PBEsol predicts that thallium monotelluride [I4/mcm] ((100)-plane biaxial strain: +2%, cell clamped out of plane) has a calculated band gap of 0.00 eV. PBE predicts that BaAu2PbO4 [C2/m] has an a-axis lattice constant of 12.43 Å, a b lattice parameter of 3.806 Å, a length of lattice vector c of 6.951 Å, a density of 8.236 g/cm^3, a mean distance to the closest neighbouring atom of 2.105 Å and a lattice parameter β (conventional cell) of 100.2 °. MACE-MPA-0 (machine-learned potential) predicts that Ge2SnSiO8 [P1] ((001) plane strained biaxially by -2.25%) has an E(ε) − E(0) of 3.366 meV/atom and an avg. in-plane stress (+ = tension) of -1.323 GPa. PBE predicts that WAu [Pm-3m] has a near-Fermi-level density of states (DOS, window half-width ≈ 0.2 eV) of 1.288 states/eV per atom and a mean Fermi velocity ⟨vF⟩ of 3.487 10⁵ m/s. rev-vdW-DF2 predicts that bismuth ferrite [P4mm] has an a-axis lattice constant of 3.715 Å, a length of lattice vector c of 4.749 Å, a density of 7.927 g/cm^3, a mean distance to the closest neighbouring atom of 1.995 Å, a smallest first-neighbour distance of iron of 1.854 Å and a maximum first-shell Fe–neighbour separation r_max of 1.969 Å. Experimentally, BiFeO3 (R3c) has a density of 8.4 g/cm³. SevenNet-l3i5 (machine-learned potential) predicts that Cs2ZnS2 [Ibam] ((001) plane strained biaxially by +3%) has an E(ε) − E(0) of 5.233 meV/atom and an avg. in-plane stress (+ = tension) of 0.788 GPa. PBE predicts that BeGeAs2 [R3m] has a density of 4.717 g/cm^3, a mean distance to the closest neighbouring atom of 2.324 Å, an a-axis lattice constant of 3.866 Å, a length of lattice vector c of 18.89 Å and a ⟨dNN⟩ (Ge site, 4-fold coordination) of 2.478 Å. PET-MAD-S 1.6 (machine-learned potential) predicts that BaSrCl4 [P4/mmm] has an average volume per atom of 30.6 Å^3/atom. LAK predicts that Sn3SiC4 [P-43m] has a formation enthalpy of 0.56 eV/atom. PBE gives Pb2AlNbO6 [P4/mmm] (remark: doubtful: it includes the strain energy of another functional's geometry) a formation enthalpy of -2.14 eV/atom. SevenNet-l3i5 (machine-learned potential) gives Ni8GeSi7 [R3] (remark: without LO-TO splitting) a highest optical phonon frequency at Γ of 364 cm^-1. LDA gives CoNi3Ge2Si2 [Pmm2] (remark: doubtful: it includes the strain energy of another functional's geometry) a formation enthalpy of -0.31 eV/atom. rigid-ion Morse (force field) predicts that Mg2GeSiO6 [R3] has a second-order elastic constant C44 of 63.84 GPa, a Poisson's ratio νH in the Hill approximation of 0.302, a longitudinal sound speed in the polycrystalline material of 8.564 km/s, a polycrystalline transverse sound velocity of 4.559 km/s and a ΘD (elastic) of 714.1 K. PBEsol gives B1 hafnium carbide (P = 5 GPa) an average volume per atom of 12.0 Å^3/atom. PET-MAD-S 1.6 (machine-learned potential) predicts that TaSbO5 [Cmcm] has an average volume per atom of 18.1 Å^3/atom. r2SCAN predicts that Sn3SSeTe [P3m1] has a Voigt–Reuss–Hill shear modulus of 18.21 GPa, a Hill-averaged Young's modulus of 46.27 GPa, a second-order elastic constant C11 of 81.42 GPa, a second-order elastic constant C12 of 24.29 GPa and a second-order elastic constant C13 of 23.53 GPa. LDA predicts that zincblende SiGe ((110) plane strained biaxially by -1.6%) has a calculated Eg^dir of 1.570 eV. PBEsol predicts that barium iron niobate [P4/mmm] ((001)-plane biaxial strain: +1.5%, cell clamped out of plane) has a near-Fermi-level density of states (DOS, window half-width ≈ 0.2 eV) of 0.258 states/eV per atom, a spin polarization near the Fermi level of -44.01 %, a largest atomic spin magnetic moment of 3.501 Bohr magnetons, an E(ε) − E(0) of 5.875 meV/atom and an avg. in-plane stress (+ = tension) of 5.109 GPa. SCAN gives Al4SbAs3 [P-43m] (uniaxial [001] strain of +3%, laterally clamped) a harmonic average of the effective mass of holes over crystal directions of 0.203 m_0. SCAN gives NbReS2Se2 [P-6m2] (-2% axial strain in the [1-100] direction) a near-Fermi-level density of states (DOS, window half-width ≈ 0.2 eV) of 0.633 states/eV per atom. PBEsol predicts that CdSnSTe [P3m1] has a me* of 0.38 m_0. PBEsol gives marcasite ruthenium diphosphide ((100) plane strained biaxially by +3%) an E(ε) − E(0) of 28.88 meV/atom and an avg. in-plane stress (+ = tension) of 10.42 GPa. PBE gives CaPbSn2O6 [Pmm2] a formation enthalpy of -1.72 eV/atom. HSE03 gives NaGaS2 [P-6m2] (in the unit cell of InGaS2) a calculated band gap of 0.00 eV. PBEsol predicts that Hf2SSe3 [P-3m1] (P-3m1 ordering, 25% unlike pairs) (remark: doubtful: the gap is so narrow that the bands may be inverted) has a harmonic average of the effective mass of holes over crystal directions of 0.252 m_0. vdW-DF2 predicts that WNbO4 [P-6m2] ((0001) plane strained biaxially by -3%) has a calculated band gap of 0.00 eV. PBEsol gives Mn2FeCo [Immm] a spin polarization near the Fermi level of 33.80 % and a largest atomic spin magnetic moment of 2.127 Bohr magnetons. PBEsol predicts that YSc2In3N6 [C2/m] ((010) plane strained biaxially by +1.5%) has an a-axis lattice constant of 14.54 Å, a b lattice parameter of 3.269 Å, a length of lattice vector c of 6.556 Å, a density of 6.664 g/cm^3, a mean distance to the closest neighbouring atom of 2.282 Å and a smallest first-neighbour distance of yttrium of 2.334 Å. LDA gives TaNBr [P-3m1] an average volume per atom of 16.8 Å^3/atom. MACE-MPA-0 (machine-learned potential) gives Fe2Co2PtNi [Amm2] an average volume per atom of 12.2 Å^3/atom. PBEsol gives tantalum pentoxide [Cmmm] (-2% axial strain in the [010] direction) an average volume per atom of 13.5 Å^3/atom. Experiment gives unstrained Ta2O5 (Pmmm) a volume of 12.73 Å³/atom (diffraction). HSE06@PBE gives rutile GeO2 [P42/mnm] (+0.75% uniaxial strain along [001]) a calculated Eg^dir of 3.335 eV. Experimentally, unstrained GeO2 (rutile, P42/mnm) has a band gap of 4.68 eV (10 K, optical absorption).